crystal	symmetry	method	G-modulus [GPa]	Young's modulus E [GPa]	observed
Ag3P11	#8	DFT-r2SCAN	36	90	-
CaMgGe2O6	C2/c	DFT-r2SCAN	59	148	-
Sc2ZrAg	#123	DFT-r2SCAN	35	92	-
Hf3Ni4Ge2Si2	#71	DFT-r2SCAN	103	260	-
zirconium tungstate	#15	DFT-r2SCAN	44	115	-
Zr2ZnAs	P21/m	DFT-r2SCAN	77	193	-
Pt15GaB16	Cm	DFT-r2SCAN	67	180	-
delta-niobium nitride	-	DFT-r2SCAN	134	353	shear modulus 165 GPa (Voigt average of elastic constants measured by neutron scattering), Young's modulus 400 GPa (sound velocity)
Sc2Au	Pnma	DFT-r2SCAN	36	96	-
BaGe3O4	#190	DFT-r2SCAN	24	62	-
AuSb	#194	r2SCAN+rVV10	19	54	-
thorium dichloride	#194	r2SCAN+rVV10	18	45	-